First-principles data

- strontiofluorite (strontium fluoride): r²SCAN+rVV10 highest phonon at Γ with LO-TO splitting 394 cm⁻¹, LO phonon at Γ 394 cm⁻¹ [expt.: zone-centre LO phonon = 382 cm⁻¹ (fluorite, 298 K)]
- magnesium aluminate spinel: HSEsol static permittivity 7.8 [expt.: static permittivity = 8.25 (spinel, 0.03 K, coplanar waveguide resonator frequencies)]
- lead germanate (Pb5Ge3O11) (No. 143): LAK isotropic shear modulus 22.2 GPa, isotropic Young's modulus 55.9 GPa, isotropic Poisson's ratio 0.260, elastic constant C11 69.0 GPa, elastic constant C12 28.5 GPa, elastic constant C13 17.3 GPa [expt.: shear modulus = 23.91 GPa (trigonal, single crystal, 298 K, Hill average of single-crystal constants, adiabatic, resonance), Poisson's ratio = 0.249 (trigonal, single crystal, 298 K, Hill average of single-crystal constants, adiabatic, ultrasonic pulse), C11 = 68 GPa (298 K, ultrasonic), C12 = 25.7 GPa (298 K, ultrasonic), C13 = 17.9 GPa (298 K, ultrasonic pulse superposition)]
- titanium dibromide (TiBr2) (No. 164): PBE0 spin moment of Ti 1.60 μB
- LiCrGe2O6 (P21/c): MS2 lattice constant a 9.546 Å, lattice constant b 8.726 Å, lattice constant c 5.343 Å, cell angle β 102.99 degrees [expt.: a = 9.792, b = 8.715, c = 5.335 Å (monoclinic pyroxene, low-temperature, 2 K, neutron powder diffraction, on the paper's own axes)]
- Ru3Sn7 (No. 229): revPBE energy of formation -0.16 eV per atom
- hexagonal close-packed rhenium: revPBE+D3 longitudinal speed of sound 5.53 km/s, transverse speed of sound 3.02 km/s, Debye temperature 410 K [expt.: longitudinal speed of sound = 5.36 km/s (298 K), transverse speed of sound = 2930 m/s, or 2.93 km/s (hcp), Debye temperature = 416 K (low-temperature value)]
- scheelite-type strontium molybdate: PET-OMATPES (a learned potential that was trained on r²SCAN), at its own relaxed structure and not DFT's energy of formation -2.76 eV per atom [expt.: formation enthalpy = -1549 kJ/mol, or -2.676 eV/atom (298 K, Kubaschewski's thermochemical tables)]
- cadmium silicon phosphide (CdSiP2) (No. 122): r²SCAN+D3 bulk modulus 86 GPa [expt.: bulk modulus = 97 GPa (chalcopyrite)]
- monoclinic gallium(III) sulfide (No. 9): revTPSS (remark: without LO-TO splitting) top optical phonon 392 cm⁻¹ [expt.: highest zone-centre phonon = 407 cm⁻¹ (powder, Raman scattering)]
- Rb2In2(Te4O10)(TeO3)2 (P-1): r²SCAN+rVV10 computed least direct gap 3.53 eV
- MnGeAs2 (I-42d): optB86b-vdW lattice constant a 5.780 Å, lattice constant c 11.029 Å
- rock-salt EuSe (Fm-3m): HSE06+D3 lattice constant a 6.088 Å [expt.: a = 6.191 Å (298 K)]
- rhombohedral Bi2Se3 (R-3m): rev-vdW-DF2 isotropic shear modulus 21.5 GPa, isotropic Young's modulus 53.4 GPa, isotropic Poisson's ratio 0.243, elastic constant C11 81.7 GPa, elastic constant C12 22.7 GPa, elastic constant C13 21.5 GPa [expt.: Bi2Se3 (R-3m): Young's modulus = 58.6 GPa (film, polycrystalline, (00l)-textured, nanoindentation)]
- Th3Si2 (No. 127): r²SCAN0 net moment 0.00 μB per atom
- samarium chromite (SmCrO3) (No. 62): LDA lattice constant a 5.436 Å, lattice constant b 7.495 Å, lattice constant c 5.235 Å [expt.: a = 3.812 Å (perovskite, cubic or pseudocubic cell, on the paper's own axes)]
- zinc-blende GaSb (F-43m): BLYP TO phonon at Γ 193 cm⁻¹ [expt.: zone-centre TO phonon = 224 cm⁻¹ (sphalerite, 298 K)]
- alpha-tungsten hexachloride: LDA computed band gap 1.36 eV
- Cu3SbSe4 (I-42m): r²SCANh energy of formation -0.27 eV per atom [expt.: formation enthalpy = -178.6 kJ/mol (powder, 298 K, EMF)]
- RuIn3 (P42/mnm), on the r2SCAN structure: G0W0@PBE computed band gap 0.46 eV
- cubic cesium lead chloride (No. 221): r²SCAN0 volume 36.5 Å³ per atom [expt.: volume = 35.22 Å³/atom (diffraction)]
- B2 TiCo (Pm-3m): PBE net moment 0.43 μB per atom
- Sm2O3 (C2/m): MS2 volume 14.7 Å³ per atom [expt.: volume = 14.97 Å³/atom (diffraction)]
- beryllium aluminate (BeAl2O4) (No. 62): HSEsol (remark: of the electrons alone, at long wavelengths) refractive index 1.72, birefringence 0.00494 [expt.: refractive index = 1.748 (chrysoberyl, natural mineral), size of the birefringence = 0.009 (chrysoberyl, single crystal, natural gem)]
- calcium oxide (CaO): optB88-vdW energy of formation -3.31 eV per atom [expt.: formation enthalpy = -635 kJ/mol (298 K, Kubaschewski thermochemical tables)]
- C40 niobium disilicide (No. 180): rev-vdW-DF2 energy of formation -0.54 eV per atom [expt.: formation enthalpy = -32.1 kcal/mol (298 K)]
- K3Nb2AsSe11 (Cc): PBE+D3 lattice constant a 14.822 Å, lattice constant b 12.737 Å, lattice constant c 9.801 Å, cell angle β 100.17 degrees
- half-Heusler HfPtSn, on the r2SCAN structure: RPA cohesive energy 6.13 eV per atom
- rutile (titanium dioxide): r²SCAN+D4 lattice constant a 4.584 Å, lattice constant c 2.950 Å [expt.: a = 4.59, c = 2.96 Å (powder, X-ray diffraction)]
- LiNbO3-type lithium tantalate: B3LYP Debye temperature 524 K [expt.: Debye temperature = 527.6 K (trigonal, 298 K, from elastic constants, Hill average of measured adiabatic single-crystal elastic constants)]
- marcasite-type iron diselenide: r²SCAN+D4 elastic constant C33 251 GPa, elastic constant C44 80.3 GPa, elastic constant C66 121 GPa
- Fe4O5 (Cmcm): PBEsol bulk modulus 190 GPa [expt.: bulk modulus = 185.7 GPa (high-pressure Fe4O5, X-ray diffraction under compression)]